DFT results

Crystal & Symmetry & Case & measured & Functional & Remark & Volume [Å³ per atom] \\
\hline
F12GeK2W & Cmmm & - & - & PET-MAD-S 1.6 (machine-learned potential) & - & 16.3 \\
InN4Sc2Y & Pmm2 & biaxially strained by -1% in the (001) plane & - & DFT (PBEsol) & - & 12.2 \\
CuLi2 & R3m & - & - & rev-vdW-DF2 & - & 14.5 \\
ZrV4C3 & P63/mmc & at 5 GPa & - & DFT-LDA & - & 10.6 \\
CoIr3 & Pmmm & - & - & DFT (PBEsol) & - & 13.2 \\
AgCsO & I4/mmm & at a pressure of 6 GPa & AgCsO (I4/mmm) at ambient pressure: volume = 26.96 Å³/atom (diffraction) & PBE+D3(BJ) & - & 22.6 \\
cubic SrTiO3 & Pm-3m & +3% biaxial strain in the (001) plane & unstrained SrTiO3 (Pm-3m): volume = 11.85 Å³/atom (diffraction) & PET-OMAD-S (machine-learned potential) & - & 12.3 \\
δ-titanium(III) nitride & - & - & volume = 9.51 Å³/atom (diffraction) & DFT (PBE) & - & 9.6 \\
CsMn2P2 & I4/mmm & biaxially strained by -0.75% in the (110) plane & unstrained CsMn2P2 (I4/mmm): volume = 23.87 Å³/atom (diffraction) & PET-OMat-S (machine-learned potential) & - & 21.4 \\
MoSSe & P63mc & - & - & PET-OMat-S+D3(BJ) (machine-learned potential) & - & 18.5 \\
AuCr2 & I4/mmm & - & - & DFT (PBEsol) & doubtful & 13.3 \\
pyrochlore cadmium pyrotantalate & - & +1% [110] uniaxial strain & unstrained Cd2Ta2O7 (Fd-3m): volume = 12.71 Å³/atom (diffraction) & MACE-MPA-0 (machine-learned potential) & - & 13.3 \\
N3Sc2Y & P4/mmm & biaxially strained by -0.75% in the (100) plane & - & DFT (PBEsol) & - & 12.1 \\
BiCs4F12Ta & P-3m1 & - & - & PET-MAD-S 1.6+D3(BJ) (machine-learned potential) & - & 20.7 \\
InGaAs2 & P3m1 & at 6 GPa & - & SevenNet-l3i5 (machine-learned potential) & - & 24.2 \\
silicon(IV) oxide & I4_1/amd & - & SiO2 (P3121): volume = 12.58 Å³/atom (diffraction) & PET-OMAD-S+D3(BJ) (machine-learned potential) & - & 8.5 \\